DFT results

| crystal | symmetry | system | method | remark | atomic volume [Å³/atom] | lab value |
|---|---|---|---|---|---|---|
| cubic copper | Fm-3m, no. 225 | - | r2SCAN | - | 11.5 | volume 11.60 Å³/atom (diffraction) |
| hexagonal close-packed aluminum | - | - | r2SCAN | - | 16.0 | Al (Fm-3m): volume 16.41 Å³/atom (diffraction) |
| rhombohedral AlS3Y | R-3c, no. 167 | - | PBEsol | - | 19.0 | - |
| cubic perovskite cesium cadmium fluoride | - | - | PBEsol | - | 17.7 | - |
| orthorhombic K2PtSSe | Pmmm, no. 47 | - | PET-OMat-S (machine-learned potential) | - | 26.6 | - |
| monoclinic K3Nb2O9Ta | Cm, no. 8 | -1% biaxial strain in the (100) plane | PBEsol | - | 12.6 | - |
| orthorhombic F2INaO2 | Cmcm, no. 63 | -1.2% biaxial strain in the (010) plane | PET-MAD-S 1.6 (machine-learned potential) | - | 15.2 | unstrained F2INaO2 (Cmcm): volume 15.43 Å³/atom (293 K, diffraction) |
| Sr3PbF8 | Cmmm | - | PET-MAD-S 1.6 (machine-learned potential) | - | 16.5 | - |
| elpasolite CrF6K2Na | - | - | BLYP | - | 15.0 | volume 14.17 Å³/atom (293 K, diffraction) |
| monoclinic ordered Mg0.5Zn0.5O | Cm, no. 8 | - | PBEsol+D3(BJ) | - | 11.7 | - |
| Mg3CdZn2Te6 | P3m1 | - | PBE | - | 33.1 | - |
| tetragonal ordered Hf0.5Ti0.5O2 | P4/nbm, no. 125 | started as Pban | MACE-MPA-0+D3(BJ) (machine-learned potential) | - | 10.4 | - |
| cubic ordered Hf0.25Zr0.75N | Pm-3m, no. 221 | - | LDA | - | 11.6 | - |
| trigonal AuCuSn2 | P-3m1, no. 164 | +2% biaxial strain in the (0001) plane | PBEsol | - | 21.0 | - |
| trigonal ordered MoSe1.5Te0.5 | P3m1, no. 156 | P3m1 order with 6% unlike pairs | PET-OMat-S+D3(BJ) (machine-learned potential) | - | 20.8 | - |
| cubic CaFeNbO6Pb | F-43m, no. 216 | - | MACE-MPA-0 (machine-learned potential) | - | 12.9 | - |
| rhombohedral Al6As | R-3m, no. 166 | - | PBE | - | 25.3 | - |
| cubic AgCdZn2 | Fm-3m, no. 225 | - | MACE-MPA-0 (machine-learned potential) | - | 17.2 | - |
| orthorhombic AlB3N4 | Pmm2, no. 25 | - | GFN1-xTB (tight binding) | doubtful: it relaxed to a cell whose proportions differ from the given one's by over 8% | 11.5 | - |
| cubic FeGa4MgO8 | F-43m, no. 216 | at 9 GPa | PBEsol | - | 10.0 | - |
| Sc2InN3 | P-3m1 | -1% uniaxial strain along [0001] | PBEsol | - | 11.7 | - |
| orthorhombic C2Ge2HfSi3 | Amm2, no. 38 | - | PET-OMat-S (machine-learned potential) | - | 16.7 | - |
| rhombohedral AuFeSe2 | R3m, no. 160 | - | PBE | - | 24.0 | - |
| orthorhombic GaSn | Aem2, no. 39 | - | revPBE | - | 27.8 | - |